r²SCAN run on Rb4Pd3Ni3S8 [C2, no. 5], biaxially strained by +2% in the (001) plane finished: strain energy per atom = 2.264 meV per atom, mean biaxial stress (tension positive) = 0.742 GPa
r²SCAN run on K2NiCl4 [P4/mmm, no. 123] finished: theoretical direct gap E_g,dir = 0.994 eV
LDA run on cesium auride [Pm-3m, no. 221] finished: orientationally averaged effective hole mass (harmonic average) = 0.098 m_0
PBE run on Co3NiPt4 [Im-3m, no. 229] finished: crystal density = 15.41 g/cc, mean nearest-neighbour (NN) spacing = 2.610 Å, a-axis length = 6.027 Å, ⟨d⟩ from the Pt site to its 8 NNs = 2.610 Å
MACE-MPA-0 (machine-learned potential) run on InAlSe3 [R-3c, no. 167] finished: volume = 23.5 A^3/atom
rigid-ion Morse (force field) run on orthorhombic calcium titanate [Pnma, no. 62], uniaxial [001] strain of -1% finished: volume = 11.2 A^3/atom [measured: unstrained CaTiO3 (Pnma): volume = 11.18 Å³/atom (diffraction)]
WC run on EuAl2Si2 [P-3m1, no. 164], +1.5% strain along [0001], no Poisson relaxation finished: maximum spin magnetic moment on a single atom = 6.683 μ_B
PBE0@PBE run on GaAsP2Te6 [R3] finished: theoretical energy band gap = 1.16 eV
PET-OMAD-S (machine-learned potential) run on BAl5P6 [Cm] finished: compression modulus = 89 GPa
revPBE run on Pb3Ti2ZrO9 [P4/mmm, no. 123] finished: heat of formation = -2.34 eV atom⁻¹
r²SCAN run on CoNiAu2Sn4 [C2/m, no. 12], biaxially strained by -3% in the (001) plane finished: longest Co–neighbour distance in the first coordination sphere = 2.632 Å, (001) out-of-plane strain = 3.871 %
HSE06@PBE run on ordered SnGeTe2.25S0.75 [P1, no. 1], uniaxial [100] strain of -1.5% finished: theoretical direct gap E_g,dir = 0.859 eV
PBE run on ordered PbS0.2Te0.8 [I4/mmm, no. 139], at a pressure of 0.5 GPa finished: a-axis length = 4.564 Å, lattice parameter c = 32.14 Å, crystal density = 7.830 g/cc, mean nearest-neighbour (NN) spacing = 3.144 Å, minimum first-shell coordination distance d_min of S = 2.971 Å, longest S–neighbour distance in the first coordination sphere = 3.228 Å
optB88-vdW run on Hf2Nb3CN4 [Cm, no. 8], strained +4.5% in shear between [001] and [010] finished: mean density of states in a window of roughly ±0.2 eV centred on E_F = 0.357 states/eV per atom
PBEsol run on ordered Mg0.5Zn0.5O [R-3m, no. 166], +3% strain along [11-20], no Poisson relaxation finished: static relative permittivity = 19.3
PBEsol run on B1 hafnium nitride (remark: without LO-TO splitting) finished: highest optical phonon frequency at Γ = 505 1/cm
PBEsol+D3(BJ) run on Cs4SeS4 [P-43m], +1.5% biaxial strain in the (111) plane finished: theoretical direct gap E_g,dir = 1.544 eV
r²SCAN run on Zr5C2N3 [R-3m, no. 166] finished: a-axis length = 3.282 Å, lattice parameter c = 40.17 Å, crystal density = 6.941 g/cc, mean nearest-neighbour (NN) spacing = 2.305 Å
rSCAN run on LuIn3 [Pm-3m, no. 221] (remark: doubtful) finished: mean Fermi speed = 7.582 10⁵ m/s
MACE-MPA-0 (machine-learned potential) run on Pb4Sn3Se7 [R-3m, no. 166], biaxially strained by +1% in the (0001) plane finished: volume = 29.3 A^3/atom
PBEsol0 run on CdZn5Se6 [P3m1, no. 156] finished: theoretical energy band gap = 2.75 eV [measured: CdZn5Se6 (alloy, F-43m): band gap = 2.43 eV (295 K, free-exciton photoluminescence)]
vdW-DF-C09 run on Hg4GaVO8 [F222, no. 22], strained +1.8% in shear between [001] and [010] (remark: doubtful: the differences between the cells may be largely numerical noise or rounding) finished: effective mass of electrons = 0.40 m_0
MACE-MPA-0 (machine-learned potential) run on TaW2Co2 [I4/mmm] finished: softest optical mode frequency at q = 0 (negative if unstable) = 78.79 1/cm
PBE+D3(BJ) run on ReSSe [P63mc], at 1 GPa finished: a-axis length = 3.114 Å, lattice parameter c = 12.47 Å, crystal density = 9.425 g/cc, mean nearest-neighbour (NN) spacing = 2.433 Å, minimum first-shell coordination distance d_min of Se = 2.573 Å, longest Se–neighbour distance in the first coordination sphere = 2.573 Å